First-principles data

| Compound | Space group | System | Method | Remark | V/N [Å³/atom] | experiment |
|---|---|---|---|---|---|---|
| orthorhombic Al3As2InP2 | Pmm2 | at 1.5 GPa | PET-OMAD-S (machine-learned potential) | - | 22.3 | - |
| Ga4AlAsPSb3 | Cm | - | DFT-PBE | - | 26.6 | - |
| fcc copper | - | - | DFT-r2SCAN | - | 11.5 | volume 11.81 Å³/atom (diffraction) |
| monoclinic LaNbO4 (lanthanum niobate) | P2/c | - | MACE-MPA-0 (machine-learned potential) | - | 14.1 | LaNbO4 (C2/c): volume 13.95 Å³/atom (diffraction) |
| cubic Cs (cesium) | Im-3m | -1.6% uniaxial strain along [001] | vdW-DF2 | - | 85.3 | unstrained Cs (Im-3m): volume 110.45 Å³/atom (5 K, diffraction) |
| trigonal CdO2Zn | P3m1 | -1% biaxial strain in the (0001) plane | DFT-PBEsol | - | 13.8 | - |
| rhombohedral AlGaIn2O6 | R3 | - | MACE-MPA-0+D3(BJ) (machine-learned potential) | - | 10.8 | - |
| cubic Ba2O6PbTi | Fm-3m | - | SevenNet-0 (machine-learned potential) | - | 14.7 | - |
| hexagonal GaNiTi | P-62m | - | PET-OMat-S (machine-learned potential) | - | 13.9 | volume 14.08 Å³/atom (diffraction) |
| rhombohedral SSeZn2 | R-3m | - | SevenNet-0 (machine-learned potential) | - | 18.0 | - |
| monoclinic AlAs2Ga | Pm | - | DFT-PBEsol | doubtful: it relaxed to a cell whose proportions differ from the given one's by over 8% | 22.8 | - |
| N-phase sodium niobate | - | - | DFT (LDA) | - | 11.5 | volume 11.93 Å³/atom (84 K, diffraction) |
| orthorhombic BCoFe | Amm2 | -1.5% uniaxial strain along [100] | PET-OMat-S (machine-learned potential) | - | 8.8 | - |
| MoRuN2 | Cmc21 | +1% biaxial strain in the (001) plane | DFT-PBE | - | 10.2 | - |
| orthorhombic GeO4Sn | Cmmm | -1.5% uniaxial strain along [010] | DFT-r2SCAN | - | 10.6 | - |
| monoclinic CdMg3O4 | Cm | at 6 GPa | DFT-PBEsol | - | 11.7 | - |